Calculated properties

PBEsol+U predicts that Sr$_{2}$ZrTiO$_{6}$ [P4/mmm] has a volume of 13.1 Å³/atom.

DFT (PBEsol) gives ordered Hf$_{0.75}$Zr$_{0.25}$ [Pmm2] a volume of 21.8 Å³/atom.

MACE-MPA-0 (machine-learned potential) predicts that Pt$_{3}$Cd$_{3}$In$_{2}$ [Pmm2] has a volume of 18.9 Å³/atom.

r2SCAN meta-GGA gives novgorodovaite (CaCH$_{2}$O$_{3}$Cl) ((001) biaxial strain, ε = -1%) a volume of 11.6 Å³/atom. Experimentally, unstrained CaCH2O3Cl (C2/m) has a volume of 11.88 Å³/atom (diffraction).

PET-OMat-S (machine-learned potential) predicts that TaTiSi$_{4}$ [F222] has a volume of 14.4 Å³/atom.

DFT-LDA predicts that MoSeTe [P6$_{3}$mc] has a volume of 21.9 Å³/atom.

SevenNet-l3i5 (machine-learned potential) gives Ag$_{3}$Cu$_{9}$Sn$_{4}$ [Pm] (ε_[001] = +3%, uniaxial) a volume of 15.8 Å³/atom.

rev-vdW-DF2 gives Ge$_{2}$Bi$_{2}$Te$_{5}$ [R3m] a volume of 31.8 Å³/atom.

DFT (PBE) predicts that Pb2Si [Imm2] (-1.5% uniaxial strain along [100]) has a volume of 34.8 Å³/atom.

GFN1-xTB (tight binding) predicts that ordered Si$_{2.5}$Ge$_{0.5}$N$_{4}$ [Pm] ((100) biaxial strain, ε = -1.6%) has a volume of 11.4 Å³/atom.

PET-OMat-S (machine-learned potential) gives ZrNb2N3 [Immm] (-2.4% biaxial strain in the (100) plane) a volume of 11.1 Å³/atom.

PET-MAD-S 1.6 (machine-learned potential) gives Cs$_{2}$MgH$_{2}$F$_{2}$ [I4/mmm] (ε_[001] = +3%, uniaxial) a volume of 19.2 Å³/atom.

DFT (PBE) gives PtNi$_{3}$GeSi$_{3}$ [Pm] ((010) biaxial strain, ε = -1%) a volume of 13.3 Å³/atom.

r2SCAN meta-GGA predicts that Au$_{2}$CuSn$_{3}$ [C2/m] ((100) biaxial strain, ε = -1.2%) has a volume of 21.2 Å³/atom.

PET-OMAD-S (machine-learned potential) gives AgAuHgSiTe$_{4}$ [I$\bar{4}$] a volume of 30.6 Å³/atom.

DFT (PBEsol) gives Ti4NbN5 [R-3m] a volume of 9.5 Å³/atom.